Simulation summary

When SrBe2(PO4)2 in P21/c is calculated with r²SCAN+SOC, the r2SCAN gap with SOC is 6.54 eV. We ran r²SCAN+SOC on Bi6TeO12 in #148 and found that its r2SCAN gap with SOC is 2.69 eV. We ran r²SCAN+SOC on Pb2MgUO6 in P21/c and found that its r2SCAN gap with SOC is 1.30 eV. We ran r²SCAN+SOC on Na2BaS2 in #164 and found that its r2SCAN gap with SOC is 3.53 eV. We ran r²SCAN+SOC on La2TiVN5 in #36 and found that its r2SCAN gap with SOC is 1.04 eV. We ran r²SCAN+SOC on NaGaGe in #194 and found that its r2SCAN gap with SOC is 0.42 eV. When RbMgCl3 in #194 is calculated with r²SCAN+SOC, the r2SCAN gap with SOC is 5.89 eV. We ran r²SCAN+SOC on Ag2MgGeTe4 in #121 and found that its r2SCAN gap with SOC is 0.18 eV. When RbHf2Br9 in #13 is calculated with r²SCAN+SOC, the r2SCAN gap with SOC is 3.29 eV. When BiBr3 in #12 is calculated with r²SCAN+SOC, the r2SCAN gap with SOC is 2.15 eV. When AcBeH5 in R-3c is calculated with r²SCAN+SOC, the r2SCAN gap with SOC is 2.61 eV. When SrTiO3 (perovskite) is measured, the band gap is 3.2 eV (approximate value). When SrTiO3 in #11 is calculated with r²SCAN+SOC, the r2SCAN gap with SOC is 4.49 eV. When K4Pa3NbO12 in Im-3m is calculated with r²SCAN+SOC, the r2SCAN gap with SOC is 3.19 eV. We ran r²SCAN+SOC on CsGeBr2F in #8 and found that its r2SCAN gap with SOC is 2.12 eV. We ran r²SCAN+SOC on CdPtF6 in R-3 and found that its r2SCAN gap with SOC is 2.65 eV. When KLaSi(CN2)4 in #18 is calculated with r²SCAN+SOC, the r2SCAN gap with SOC is 4.28 eV. In the lab, ZnAl2Se4 (I-4) shows a band gap of 3.52 eV (13 K, optical energy gap). When ZnAl2Se4 in #121 is calculated with r²SCAN+SOC, the r2SCAN gap with SOC is 2.58 eV. When Ba2MgMoO6 (Fm-3m) is measured, the band gap is 2.7 eV (powder, diffuse reflectance). When Ba2MgMoO6 in Fm-3m is calculated with r²SCAN+SOC, the r2SCAN gap with SOC is 2.49 eV. When ordered K0.5Li0.5HgBr3 in #148 is calculated with r²SCAN+SOC, the r2SCAN gap with SOC is 2.66 eV. When CuIn2S3Cl in #166 is calculated with r²SCAN+SOC, the r2SCAN gap with SOC is 0.65 eV. Measurements on RbHgSbSe3 (P21/c) find a band gap of 1.7 eV (powder, diffuse reflectance). When RbHgSbSe3 in #14 is calculated with r²SCAN+SOC, the r2SCAN gap with SOC is 1.34 eV. When C9H8S3 in #19 is calculated with r²SCAN+SOC, the r2SCAN gap with SOC is 2.54 eV. When K2GeSe4 in #14 is calculated with r²SCAN+SOC, the r2SCAN gap with SOC is 2.10 eV. When C21H14N2O3 in #4 is calculated with r²SCAN+SOC, the r2SCAN gap with SOC is 2.91 eV. When C9H7CrNO3 in #2 is calculated with r²SCAN+SOC, the r2SCAN gap with SOC is 3.18 eV. We ran r²SCAN+SOC on C14H18N2O5Zn in #15 and found that its r2SCAN gap with SOC is 2.43 eV. We ran r²SCAN+SOC on Tl2GeCl4F2 in #12 and found that its r2SCAN gap with SOC is 3.37 eV. When NaCeON in #166 is calculated with r²SCAN+SOC, the r2SCAN gap with SOC is 1.19 eV. We ran r²SCAN+SOC on SnC5ONH4SCl in #2 and found that its r2SCAN gap with SOC is 2.70 eV. When Rb2SnH4 in #11 is calculated with r²SCAN+SOC, the r2SCAN gap with SOC is 2.36 eV. When C28H34 in #2 is calculated with r²SCAN+SOC, the r2SCAN gap with SOC is 3.24 eV. We ran r²SCAN+SOC on TlAuSe in #51 and found that its r2SCAN gap with SOC is 0.11 eV.